Computed values

GW (G₀W₀@PBE) gives trigonal ordered MoSe1.5Te0.5 (space group #156) (ε_biax = -0.75% in the (0001) plane) (remark: doubtful) a computed E_gap of 0.77 eV. Experimentally, MoSe1.5Te0.5 (alloy, P63/mmc) has an optical gap of 1.42 eV (1 layer, photoluminescence peak).

HSE06@PBE gives cubic SnO2 (space group #227) a computed E_gap of 3.23 eV. In the lab, SnO2 (rutile, P42/mnm) shows a band gap of 3.5 eV.

DFT-PBEsol gives B2 MnPd (space group Pm-3m) (+1% uniaxial strain along [001]) a computed E_gap of 0.00 eV. Measurements on unstrained MnPd (P4/mmm) find a band gap of 0 eV (metallic, no gap).

DFT-r2SCAN gives GeSi4C5 (space group R3m) (+3% biaxial strain in the (0001) plane, other dimensions held) a computed E_gap of 1.99 eV.

revPBE gives tetragonal PdCoW8Si2 (space group #89) a computed E_gap of 0.00 eV.

GW (G₀W₀@PBEsol) gives hexagonal ZrSiC2 (space group #186) a computed E_gap of 1.14 eV.

LAK gives cubic NiVSi (space group #216) a computed E_gap of 0.00 eV.

WC gives GeHfO3 (space group Amm2) a computed E_gap of 2.44 eV.

DFT-PBEsol predicts that orthorhombic NiCo2Ag (space group #25) has a computed E_gap of 0.00 eV.

DFT-PBEsol predicts that PbSi2C3 (space group P3m1) (at 1.5 GPa) has a computed E_gap of 0.33 eV.

DFT-HSE06 gives Mo2SeTe3 (space group P3m1) a computed E_gap of 0.99 eV.

PBE0@PBE gives alpha-Sn2P2O7 (space group #14) (ε_biax = -1.5% in the (001) plane) a computed E_gap of 4.87 eV.

WC gives anti-CdCl2-type Cs2O a computed E_gap of 0.88 eV. In experiments on it, the band gap is 2.0 eV (approximate).

rSCAN predicts that orthorhombic NbVS4 (space group #65) (pressure: 4 GPa) has a computed E_gap of 0.00 eV.

DFT-PBE gives tetragonal Al2LuLaO6 (space group #121) (pressure: 6 GPa) a computed E_gap of 3.88 eV.

PBE0 gives BaMg2Bi2 (space group P-3m1) (+1.5% biaxial strain in the (0001) plane) a computed E_gap of 1.53 eV.